When NiAgIn₄ [P4/mmm, tetragonal] is calculated with r2SCAN-L, the mean atomic volume is 22.2 Å³/atom. We ran HSE06 hybrid DFT on Zn₂Mg₂SeTe₃ [R3m, rhombohedral] (-2% axial strain in the [112̄0] direction) and found that its computed minimum direct band gap is 2.337 eV, its strain energy per atom is 2.068 meV per atom and its axial stress under uniaxial loading (tensile positive) is -1.131 GPa. When PbGe₃ [R3m, rhombohedral] is calculated with r2SCAN meta-GGA (remark: without LO-TO splitting), the ω_max(Γ) is 260 cm⁻¹. We ran TM on yavapaiite-type BaGeP₂O₈ and found that its mean atomic volume is 12.8 Å³/atom. As measured, it has a volume of 12.95 Å³/atom (293 K, diffraction). We ran MGGAC on FePtNi₁₀ [C2/m, monoclinic] and found that its magnetic moment is 0.92 Bohr magnetons per atom. When δ-tungsten mononitride [P6̄m2, hexagonal] (shear strain of +5.4% between the [11̄00] and [112̄0] directions) is calculated with PET-OMat-S (machine-learned potential), the lowest Γ-point phonon frequency excluding acoustic modes (imaginary reported as negative) is 326.7 cm⁻¹. When CaCo2Si2N [I4/mmm] is calculated with r2SCAN meta-GGA, the lowest Γ-point phonon frequency excluding acoustic modes (imaginary reported as negative) is 152.9 cm⁻¹. When anatase titanium dioxide (shear strain of +4.5% between the [100] and [001] directions) is calculated with HSE06 hybrid DFT, the computed minimum direct band gap is 3.991 eV. In the lab, unstrained TiO2 (anatase, I41/amd) shows a smallest direct gap of 3.5 eV.